Calculated properties

* orthorhombic CrK2O3 (#36): HSE06 calculated band gap 2.9 eV
* orthorhombic EuIrNi (#74): r2SCAN calculated band gap 0.0 eV
* cubic F6HfLiRb (#216): HSE06 calculated band gap 9.9 eV
* CuNbO3 (C2/m): r2SCANh calculated band gap 2.0 eV; vs experimental value: band gap = 2.0 eV
* orthorhombic B2Fe (#59): r2SCAN calculated band gap 0.0 eV
* Fe5V3O12 (C2): r2SCAN+U calculated band gap 1.0 eV
* rhombohedral F6PdRe (#148): r2SCAN calculated band gap 1.0 eV
* monoclinic CuFHO (#7): r2SCAN+rVV10 calculated band gap 1.2 eV
* tetragonal BeCs2Mn2Se4 (#134): r2SCAN calculated band gap 2.3 eV
* rhombohedral Cu3Mn3O8 (#166): r2SCAN calculated band gap 0.0 eV
* La2GeCl2 (P-3m1): PBE calculated band gap 0.4 eV
* CsCu3Se2 (C2/c): HSE06 calculated band gap 3.2 eV
* cubic Cs2F6Ge (#225): HSE06 calculated band gap 8.6 eV
* trigonal AgAu2KS2 (#164): HSE06 calculated band gap 2.2 eV
* orthorhombic CsSe3Ta (#62): HSE06 calculated band gap 1.0 eV
* monoclinic LuO6TlW (#7): HSE06 calculated band gap 2.7 eV
* cubic MgN6 (#227): HSE06 calculated band gap 5.7 eV
* NiAs-type IrTe: r2SCAN calculated band gap 0.0 eV
* monoclinic NaSbSe2 (#15): G0W0 with spin-orbit coupling calculated band gap 1.4 eV; vs experimental value: NaSbSe2 (Fm-3m): band gap = 1.3 eV (298 K, approximate)
* trigonal AlAs2NaZn (#156): HSE06 calculated band gap 1.4 eV
* rhombohedral Cr2Se3 (#167): HSE06 calculated band gap 0.5 eV
* rhombohedral GaHO2 (#160): HSE06 calculated band gap 5.6 eV; vs experimental value: GaHO2 (α, Pnma): optical gap = 5.27 eV (direct allowed transition, sol-gel dip-coated film on quartz, UV-VIS absorption)
* tetragonal AlInSe4Si (#82): HSE06 calculated band gap 2.5 eV
* Pb2LuSbO6 (Fm-3m): DD-r2SCANH with spin-orbit coupling calculated band gap 3.8 eV